Zr12Pb5N8 (space group #187) | DFT (r2SCAN) | atomic volume: 16.6 Å³/atom
In2GeTeSe (space group #156) | r2SCAN+rVV10 | atomic volume: 30.6 Å³/atom
In2Te2S (space group #44) | r2SCAN+rVV10 | atomic volume: 32.7 Å³/atom
AlHf7Ge15O48As (space group #1) | DFT (r2SCAN) | atomic volume: 13.7 Å³/atom
YbCaS2 (space group #166) | DFT (r2SCAN) | atomic volume: 22.3 Å³/atom
NbZrSi2SbSe (space group #129) | DFT (r2SCAN) | atomic volume: 18.5 Å³/atom
PtCo2Ge4As2 (space group #14) | DFT (r2SCAN) | atomic volume: 16.1 Å³/atom
VGaI2Br (space group #62) | r2SCAN+rVV10 | atomic volume: 30.4 Å³/atom
Zr9C8 (space group #162) | DFT (r2SCAN) | atomic volume: 13.9 Å³/atom
Ti36ScSi17N18 (space group #187) | DFT (r2SCAN) | atomic volume: 12.3 Å³/atom
BeNiFeSi (space group #216) | DFT (r2SCAN) | atomic volume: 9.7 Å³/atom
AgSbS2 (space group Pnma) | r2SCAN+D4 | atomic volume: 23.4 Å³/atom; vs expt.: AgSbS2 (C2/c): volume = 23.17 Å³/atom (diffraction)
ordered In2Se2.5S0.5 (space group #12) | r2SCAN+rVV10 | atomic volume: 25.0 Å³/atom
InNaGeSe4 (space group #4) | r2SCAN+rVV10 | atomic volume: 29.9 Å³/atom
Rh2Y4N (space group #123) | DFT (r2SCAN) | atomic volume: 20.0 Å³/atom
Mo6CaO12 (space group #87) | hybrid DFT (HSE06) | atomic volume: 11.5 Å³/atom
Sc2Ti6C7 (space group C2/m) | DFT (r2SCAN) | atomic volume: 11.5 Å³/atom
cubic antiperovskite Ca3GeO | DFT (r2SCAN) | atomic volume: 20.8 Å³/atom; vs expt.: volume = 21.14 Å³/atom (diffraction)
TiCu2Si4O12 (space group #12) | r2SCAN+U+rVV10 | atomic volume: 11.9 Å³/atom
TaNbWRe (space group F-43m) | DFT (r2SCAN) | atomic volume: 16.5 Å³/atom
Cd7Hg7GdLiTe8Se8 (space group #1) | r2SCAN+rVV10 | atomic volume: 31.5 Å³/atom
BeZnMg2Te4 (space group #7) | r2SCAN+rVV10 | atomic volume: 29.1 Å³/atom
Th2N2Te (space group P42/nmc) | DFT (r2SCAN) | atomic volume: 25.8 Å³/atom; vs expt.: Th2N2Te (I4/mmm): volume = 21.81 Å³/atom (diffraction)
Au4NbTa2 (space group #139) | DFT (r2SCAN) | atomic volume: 17.6 Å³/atom
WZr15O9N16 (space group #1) | DFT (r2SCAN) | atomic volume: 12.7 Å³/atom
Ti2AgLaO6 (space group #155) | DFT (r2SCAN) | atomic volume: 11.7 Å³/atom
SnRa3Si3Se (space group #12) | r2SCAN+rVV10 | atomic volume: 34.0 Å³/atom
CsLi11Nb12O24 (space group P-3) | DFT (r2SCAN) | atomic volume: 10.6 Å³/atom
Mg2Na2KF7 (space group #139) | r2SCAN+rVV10 | atomic volume: 12.4 Å³/atom
Rb2B3C22 (space group Cmmm) | DFT (r2SCAN) | atomic volume: 14.7 Å³/atom
Ti2FeCd2 (space group I4/mmm) | DFT (r2SCAN) | atomic volume: 17.2 Å³/atom
(H3O)8CuSn4Cl23·32H2O (space group #1) | r2SCAN+rVV10 | atomic volume: 10.9 Å³/atom